Simulation summary

We ran HSE06 on InGa4P4Sb [Imm2] (-1% biaxial strain in the (001) plane) and found that its theoretical band gap is 0.88 eV.
When tetragonal HfZrTi2V2Ru2 [No. 115] (using the HfZrTi2Mn2Ru2 cell parameters) is calculated with rVV10, the theoretical band gap is 0.00 eV.
When trigonal Fe3Co2Mn [No. 164] is calculated with revTPSS, the theoretical band gap is 0.00 eV.
When monoclinic C2I4O2Pt2 [No. 15] is calculated with sX-LDA, the theoretical band gap is 2.10 eV.
We ran PBEsol on trigonal In3Al3P2As4 [No. 156] and found that its theoretical band gap is 0.52 eV.
We ran HSE06 on monoclinic Co3IrGe4 [No. 12] and found that its theoretical band gap is 0.00 eV.
When monoclinic BaHfAsPO8 [No. 8] (biaxial ε_∥ = +2.4%, (100) plane) is calculated with HSE06, the theoretical band gap is 6.30 eV.
We ran r2SCAN on HfZr2SSe5 [P3m1] and found that its theoretical band gap is 0.68 eV.
We ran r2SCAN on tetragonal Sc3IrRhGa [No. 139] and found that its theoretical band gap is 0.00 eV.
We ran SG4 on Ta4SeS11 [Pm] (+1% biaxial strain in the (010) plane) and found that its theoretical band gap is 0.00 eV.
We ran HSE06 on orthorhombic Zr3CuP [No. 63] and found that its theoretical band gap is 0.00 eV.
When triclinic BiSbSe4 [No. 2] is calculated with PBE0, the theoretical band gap is 1.82 eV.
When rhombohedral La2NiHgO6 [No. 148] is calculated with r2SCAN, the theoretical band gap is 1.10 eV.
We ran AM05 on cubic Pb2Ta2O7 [No. 227] (using the Ca2Ta2O7 cell parameters) and found that its theoretical band gap is 1.48 eV.
We ran SCAN on HfMnIrSn [F-43m] and found that its theoretical band gap is 0.70 eV.
When SnO [Pmn21] is calculated with LDA, the theoretical band gap is 1.36 eV. Experiment gives SnO (P4/nmm) a band gap of 0.7 eV.
We ran SOGGA on tetragonal Ni4Ag [No. 87] and found that its theoretical band gap is 0.00 eV.
When Nb3W5 [Im-3m] is calculated with HSE06, the theoretical band gap is 0.00 eV.
We ran vdW-DF2 on cubic MoCu3 [No. 225] and found that its theoretical band gap is 0.00 eV.
When orthorhombic ordered LaP0.2As0.8 [No. 71] is calculated with HSE06 (remark: doubtful: the gap is so narrow that the bands may be crossed or inverted), the theoretical band gap is 0.05 eV.
We ran HSE06+D3(BJ) on C20H20AsF6O4S12 [P-1] and found that its theoretical band gap is 0.00 eV.
We ran AK13 on tetragonal HfO2 and found that its theoretical band gap is 5.43 eV. In experiments on HfO2 (monoclinic, P21/c), the band gap is 5.7 eV.
We ran rev-vdW-DF2 on orthorhombic Ti2NbMoS8 [No. 25] (uniaxially strained by +2% along [100]) and found that its theoretical band gap is 0.00 eV.
When tetragonal SrCu2SiS4 [No. 82] is calculated with HSEsol, the theoretical band gap is 2.57 eV. When SrCu2SiS4 (trigonal) is measured, the band gap is 3.04 eV.
We ran PBEsol+DMFT on orthorhombic Co3Pt2PdNi2 [No. 47] (uniaxially strained by +1.2% along [001]) and found that its theoretical band gap is 0.00 eV.
We ran HSE06@PBE on a two-dimensional (2D) nanosheet of Sb4SSeTe4 and found that its theoretical band gap is 1.16 eV.
We ran PBEsol+U on rhombohedral TlCoF6 [No. 148] and found that its theoretical band gap is 0.00 eV.
When orthorhombic TaSe2 [No. 42] is calculated with optB88-vdW, the theoretical band gap is 0.00 eV. In experiments on TaSe2 (2H, P63/mmc), the band gap is 0 eV (a metal, no gap).
We ran HSE06 on tetragonal scheelite BiVO4 [I41/a] (+1.6% biaxial strain in the (001) plane) and found that its theoretical band gap is 3.43 eV.
We ran PBEsol on Sn4C2AsSe [P-6m2] and found that its theoretical band gap is 0.00 eV.
We ran evGW@r2SCAN on As2SO2 [P1] and found that its theoretical band gap is 4.75 eV.
We ran HSE06 on rhombohedral Ga3Al2P4As [No. 160] and found that its theoretical band gap is 1.96 eV.